Computed values

- ordered Ta0.75Nb0.25O2 (P2/m): DFT (LDA) volume 11.4 Å³/atom
- AlB3N4 (Pmm2), under 3 GPa pressure: PET-OMAD-S+D3(BJ) (machine-learned potential) volume 9.0 Å³/atom
- HfPtSe2Te2 (P3m1): rVV10 volume 26.8 Å³/atom
- SiC (silicon carbide) (Pmm2), -1.2% biaxial strain parallel to (010): DFT-r2SCAN volume 10.4 Å³/atom [expt.: unstrained SiC (R3m): volume = 10.36 Å³/atom (diffraction)]
- δ′-dititanium nitride: SevenNet-l3i5 (machine-learned potential) volume 12.8 Å³/atom [expt.: volume = 12.58 Å³/atom (diffraction)]
- AlCu2B2 (Cmmm): DFT-PBE volume 10.7 Å³/atom
- Ga3NAs2 (I-4m2): DFT-PBEsol volume 18.3 Å³/atom
- Al4Ti (R-3m): DFT-PBE volume 16.7 Å³/atom